Compound, Space group, System, Functional, Remark, Result, measured
trigonal ordered ZrS1.5Se0.5, P3m1, "As substituting for S (As_S) (site 2 of 3), 1 out of 12", PBE+D3(BJ), -, ΔE_sub 2.19 eV, -
NbWMo2Se8, Pmm2, "neutral Mo vacancy (site 2 of 2), 24-atom cell", LAK, -, N(E) within ~0.4 eV of E_F 0.572 states/eV per atom, -
rhombohedral potassium yttrium tetrafluoride, R-3m, -, DFT (PBEsol), -, m_e* 0.56 m_0, -
orthorhombic strontium dichloride (010), Pnnm, 10.0 Å thick film, r2SCAN+D3(BJ), -, theoretical direct band gap 5.815 eV, bulk SrCl2 (Fm-3m): band gap = 7.5 eV
monoclinic ordered GaTe0.75S0.25, Cm, -, r2SCAN+D3(BJ)-ATM, doubtful, m_e* 0.26 m_0, -
hexagonal Mn3Ir (10-10), P63/mmc, 13.4 Å thick film, SevenNet-l3i5 (machine-learned potential), -, surface energy σ 2.44 J/m2, -
trigonal Mo4BCP2, P-3m1, "S substituting for P (S_P), 1 out of 8", PET-MAD-S 1.6 (machine-learned potential), -, ΔE_sub 0.20 eV, -
antiperovskite Gd3AlC, -, -, PET-OMat-S (machine-learned potential), -, mean atomic volume 24.0 Å³/atom, -
FeSi, P63/mmc, -, SevenNet-l3i5 (machine-learned potential), -, E_f -0.41 eV atom⁻¹, FeSi (P213): formation enthalpy = -78.659 kJ/mol (298 K)
orthorhombic TiTaSiGe (100), Pmn21, 3.5 Å thick film, DFT (PBE), -, surface energy σ 1.70 J/m2, -
tetragonal ordered Sn0.5Ge0.5O2, P-421m, -, DFT (r2SCAN), -, E_f -1.84 eV atom⁻¹, -
trigonal InGaPSb (11-20), P3m1, 4.2 Å thick film, DFT (PBE), -, theoretical energy gap 1.40 eV, -
rhombohedral ordered GaP0.6As0.4 (11-20), R3m, 5.9 Å thick film, PBE0, -, theoretical energy gap 1.69 eV, "bulk GaP0.6As0.4 (alloy, F-43m): band gap = 2.1 eV (300 K)"
orthorhombic ordered Hf0.5Zr0.5N (100), Pmmn, 7.9 Å thick film, DFT (r2SCAN), doubtful: it includes the strain energy of another functional's geometry, surface energy σ 2.68 J/m2, -
zinc-blende indium monoarsenide, F-43m, "neutral native As interstitial (As_i), cell size N_atoms = 32", DFT (PBE), -, max. displacement of host atoms 1.364 angstrom, -
orthorhombic ordered Ga0.75Al0.25As, Amm2, "neutral Ga vacancy defect (Vac_Ga) (site 1 of 2), 32-atom simulation cell, with respect to the elemental phases", SevenNet-0 (machine-learned potential), -, formation energy 2.09 eV, -
monoclinic ordered Ga0.4Al0.6P, Cm, "Zn substituting for Al (Zn_Al) (site 1 of 3), doped with 11.1% zinc", DFT (PBEsol), "doubtful: the cells may differ in a second way, such as a distortion that only some of them made, so their differences needn't come from the stated change", theoretical largest energy gap near the Fermi level 1.420 eV, -
hexagonal AgIn (11-20), P-6m2, 8.1 Å thick film, WC, doubtful, N(E) within ~0.2 eV of E_F 0.259 states/eV per atom, -
TiBrCl3, P1, -, r2SCAN+D3(BJ), doubtful, m_e* 5.00 m_0, -
trigonal ordered Sn0.5Ge0.25Si0.25, P3m1, "neutral antisite Ge on the Si sublattice (Ge_Si) (next to 1 Ge and 3 Sn), cell size N_atoms = 32", DFT-LDA, -, N(E) within ~0.4 eV of E_F 0.148 states/eV per atom, -
monoclinic LiSc, C2/m, -, DFT (PBEsol), -, N(E) within ~0.4 eV of E_F 1.332 states/eV per atom; polarization-averaged intraband plasma energy 2.580 eV; ρ_0λ averaged over transport directions 13.94 10⁻¹⁶ Ω m²; enthalpy of mixing ΔH_mix with respect to pure P63/mmc scandium and P63/mmc lithium 218.4 meV atom⁻¹, -
tetragonal ordered Cd0.5Hg0.5Te, P-4m2, -, DFT (r2SCAN), -, length of lattice vector a 4.650 angstrom; c-axis length 6.550 angstrom, -
1T-hafnium(IV) selenide, P-3m1, "Nb substituting for Hf (Nb_Hf), 1 out of 9", DFT (PBEsol), doubtful, total magnetic moment per cell 0.274 μ_B; maximum site-projected spin moment 0.107 μ_B, -
monoclinic zinc tungsten oxide, C2/c, "2D sheet, 2 ML", PBE+D3(BJ), -, theoretical direct band gap 3.624 eV, -
trigonal Sn2GeSeTe2, P3m1, -, DFT (PBEsol), -, theoretical energy gap 0.20 eV, -
tetragonal chromium(III) tantalate, I41md, -, MACE-MPA-0 (machine-learned potential), -, mean atomic volume 11.3 Å³/atom, -
Al8Te2Se3S3, P3m1, -, MACE-MPA-0+D3(BJ) (machine-learned potential), -, mean atomic volume 24.8 Å³/atom, -
orthorhombic NiGe, Pnma, "(010) surface, 6.9 Å film", r2SCAN+rVV10, -, theoretical energy gap 0.00 eV, -
Li4Ag2InBi, R3m, "neutral Li-on-Ag antisite (next to 1 Bi, 3 In and 10 Li), 32-atom cell", DFT (PBEsol), -, average displacement of first-nearest-neighbor atoms away from the defect site 0.022 angstrom; max. displacement of host atoms 0.060 angstrom, -
orthorhombic ordered Ge0.5Si0.5O2 (100), Cmmm, 12.1 Å thick film, MACE-MPA-0+D3(BJ) (machine-learned potential), -, surface energy σ 1.52 J/m2, -
rhombohedral Cd2Zn3S4Te (11-20), R3m, 4.1 Å thick film, DFT (PBE), -, ionization energy 5.96 eV, -
rhombohedral MgPbSeTe, R3m, "neutral interstitial Li atom (Li_i), cell size N_atoms = 28", DFT (r2SCAN), -, max. displacement of host atoms 0.259 angstrom, -